Computed values

Q: What does DFT-PBEsol give for Cu₆GaGe (Pmm2)?
A: The mean atomic volume is 12.3 Å³/atom.

Q: What does DFT-PBEsol give for La₂PtPd₂ (Immm)?
A: The mean atomic volume is 22.1 Å³/atom.

Q: What does DFT-r2SCAN give for CaBiO₃ (P2₁/c)?
A: The mean atomic volume is 14.4 Å³/atom.

Task: estimate the PET-MAD-S 1.6 (machine-learned potential) result for RaWF₆ (R3̄m).
Answer: mean atomic volume 15.7 Å³/atom

Q: What does DFT-r2SCAN give for In₆Ga₄AsP₅Sb₄ (C2)?
A: The mean atomic volume is 27.2 Å³/atom.

Q: What does rVV10 give for CrSeI (P2₁/m)?
A: The mean atomic volume is 27.2 Å³/atom.

Q: What does DFT-r2SCAN give for Sc₂Co₂Si (Immm)?
A: The mean atomic volume is 15.0 Å³/atom.

Q: What does vdW-DF give for LaIrPd (Imma)?
A: The mean atomic volume is 20.5 Å³/atom.

Task: estimate the SevenNet-l3i5 (machine-learned potential) result for MgSiPAs (Cc).
Answer: mean atomic volume 22.6 Å³/atom

Task: estimate the DFT-PBEsol result for Sr2ZnO3 (Immm).
Answer: mean atomic volume 14.7 Å³/atom

Q: What does MACE-MPA-0 (machine-learned potential) give for In₂TaNbO₈ (P2)?
A: The mean atomic volume is 12.6 Å³/atom.

Q: What does DFT-PBEsol give for bismuth indate (R3c)?
A: The mean atomic volume is 14.3 Å³/atom.
In the lab, BiInO3 (Pna21) shows a volume of 13.99 Å³/atom (diffraction).

Task: estimate the DFT-r2SCAN result for Ba₃In₂O₅Se (P4/mmm).
Answer: mean atomic volume 19.0 Å³/atom

Q: What does SevenNet-0 (machine-learned potential) give for Al₂AsP (P4/mmm)?
A: The mean atomic volume is 17.5 Å³/atom.

Task: estimate the SevenNet-0 (machine-learned potential) result for Sn₂SbSe₄ (Fdd2).
Answer: mean atomic volume 29.8 Å³/atom

Task: estimate the r²SCAN+D3(BJ)-ATM+SOC result for Ta₂Ru (Fmmm).
Answer: mean atomic volume 16.4 Å³/atom

Q: What does DFT-r2SCAN give for Sr2HfZrSb4 (P2/m)?
A: The mean atomic volume is 30.3 Å³/atom.

Q: What does EAM (force field) give for TiMo₂ (P3̄m1)?
A: The mean atomic volume is 16.3 Å³/atom.

Q: What does DFT-r2SCAN give for TaCoGe (Pnma)?
A: The mean atomic volume is 13.8 Å³/atom.

Q: What does r²SCAN+D3(BJ) give for V5InBC (Imm2)?
A: The mean atomic volume is 12.2 Å³/atom.

Q: What does DFT-PBEsol give for La₄PtPd₃ (Pmm2)?
A: The mean atomic volume is 24.5 Å³/atom.

Q: What does DFT-HSE06 give for Cs3RbAu2P2 (Pm)?
A: The mean atomic volume is 34.9 Å³/atom.

Task: estimate the DFT-PBEsol result for Ta₅Ga₃ (I4/mcm).
Answer: mean atomic volume 16.3 Å³/atom

Task: estimate the DFT-r2SCAN result for Pt₇Ag₅ (C2/m).
Answer: mean atomic volume 15.9 Å³/atom

Q: What does DFT-PBEsol give for Cd₄MgSTe₄ (P1)?
A: The mean atomic volume is 31.9 Å³/atom.

Q: What does DFT-r2SCAN give for Ba₂CuO₃ (Immm)?
A: The mean atomic volume is 17.0 Å³/atom.

Q: What does DFT-r2SCAN give for InGa₃As₂P₂ (Pmm2)?
A: The mean atomic volume is 22.8 Å³/atom.

Task: estimate the EAM (force field) result for Ta₂AgAl₃ (P6₃/mmc) (remark: doubtful: it relaxed to a cell whose proportions differ from the given one's by over 8%).
Answer: mean atomic volume 17.2 Å³/atom

Task: estimate the DFT-HSE06 result for V₆Nb (R3̄).
Answer: mean atomic volume 13.8 Å³/atom

Q: What does SevenNet-0 (machine-learned potential) give for La₂YIrO₇ (Ama2)?
A: The mean atomic volume is 14.2 Å³/atom.

Task: estimate the DFT-PBEsol result for karrooite (MgTi2O5) (Cmcm).
Answer: mean atomic volume 11.3 Å³/atom
In the lab, MgTi2O5 (Cmcm) shows a volume of 11.37 Å³/atom (diffraction).

Q: What does DFT-PBEsol give for Tl₂TiO₃ (Pnma)?
A: The mean atomic volume is 19.6 Å³/atom.